HSE06 hybrid DFT predicts that ordered Cd0.5Zn0.5Se (P-4m2, tetragonal) has a theoretical least direct gap of 1.80 eV. In experiments on Cd0.5Zn0.5Se (alloy, F-43m), the band gap is 2.1 eV (experimental value quoted from Adachi's 2009 compilation).

r2SCAN+rVV10 predicts that ZnBeTe2 (I-42d, tetragonal) has a net moment of 0.00 μB/atom.

r2SCAN meta-GGA gives Y7Sc24MoO48 (R-3, rhombohedral) a volume of 12.5 Å³/atom.

HSE06 hybrid DFT predicts that CuMg2InS4 (Pmn21, orthorhombic) has a theoretical band gap of 2.46 eV.

r2SCAN meta-GGA gives ZrSi2O6 (C2/c) an energy of formation of -3.23 eV/atom.

r2SCAN meta-GGA predicts that the V20GaSi4C7 (201) surface (Cmm2, orthorhombic) has a surface energy of 2.68 J/m2.

DFT (PBEsol) predicts that Ni5Ir (C2/m, monoclinic) has a shear modulus of 108 GPa and a Young's modulus of 283 GPa.

r2SCAN+rVV10 predicts that AuScO2 (P63/mmc) has a volume of 13.6 Å³/atom.

HSE06+D3 gives Bi4Sb2Se3 (P-3m1, trigonal) an energy of the cheapest swap of two unlike atoms of 0.47 eV.

r2SCAN meta-GGA predicts that CaV2O6 (C2/m) has a density of 3.10 g/cm³, an energy above competing phases of -12 meV/atom and a cohesive energy of 5.98 eV/atom.

r2SCAN, against HSE06's band edges gives a Sc-on-Y antisite in Y3ScO6 (R-3, rhombohedral) a defect's donor level, below the conduction-band bottom of 5.54 eV, a defect's acceptor level, above the valence-band top of 5.85 eV and a defect's deepest level, from the nearer band edge of 0.68 eV.

r2SCAN meta-GGA predicts that the (111) surface of Pd7Ge (Fm-3m) has a surface energy of 1.37 J/m2.

r2SCAN+rVV10 gives the SrGaSnH (01-12) surface (P3m1, trigonal) (remark: may be polar) a surface energy of 0.91 J/m2.

r2SCAN meta-GGA gives As in dilute solid solution in Ti4CN3 (Pm-3m, cubic) a heat of solution of As of 2.70 eV, a heat of solution of As at saturation of 3.89 eV and a change of volume by one atom of As of 14.7 Å³.

r2SCAN+rVV10 predicts that the Ag2BeGeSe4 (102) surface (I-42m, tetragonal) has a surface energy of 0.47 J/m2.

the study of a defect (r2SCAN+rVV10, against HSE06's band edges) predicts that a Cu-for-In substitution in Ba4In2Te2Se5 (P4/mbm, tetragonal) has a defect's formation energy in mid-gap, under the growth that favours it of 0.40 eV.

r2SCAN+rVV10 predicts that ScZr2N3 (P-3m1) has a bulk modulus of 250 GPa.

r2SCAN meta-GGA predicts that a neutral O vacancy in CaHfSi2O7 (C2, monoclinic) (in the oxygen-rich limit) has a defect formation energy of 6.04 eV.

r2SCAN meta-GGA gives CaZrSi2O7 (C2) an energy of formation of -3.35 eV/atom.

revTPSS gives MgZn2-type BaMg2 a net moment of 0.00 μB/atom.

r2SCAN+rVV10 gives vanadium(IV) telluride (VTe2) (C2/m, monoclinic) a volume of 25.9 Å³/atom. Measurements on it find a volume of 24.47 Å³/atom (diffraction).

r2SCAN+rVV10 gives ordered Mg0.2Hg0.4Cd0.4Te (I-4m2, tetragonal) a bulk modulus of 42 GPa.

r2SCAN+rVV10 predicts that the Li2ZrTeO6 (11-26) surface (R3, rhombohedral) has a semilocal electron affinity of 3.03 eV and a semilocal ionisation energy of 6.80 eV.

r2SCAN meta-GGA gives Zr5C3As2 (R-3m, rhombohedral) an elongation of the equilibrium shape of 1.3, a flatness of the equilibrium shape of 1, a share of the equilibrium shape on its main form of face of 50 %, a mean surface energy of the equilibrium shape of 1.659 J/m², a formation energy of a 5 nm particle of -0.903 eV per atom and a sphericity of the equilibrium shape of 0.91.